First-principles data

Compound	Symmetry	experimental value	Theory	Remark	Highest phonon wavenumber at q = 0 (without LO–TO splitting) [cm^-1]
copper indium diselenide (CuInSe2)	R-3m	CuInSe2 (I-42d): highest zone-centre phonon = 212 cm⁻¹ (unpolarised far-infrared reflectivity)	SevenNet-l3i5 (machine-learned potential)	without LO-TO splitting	150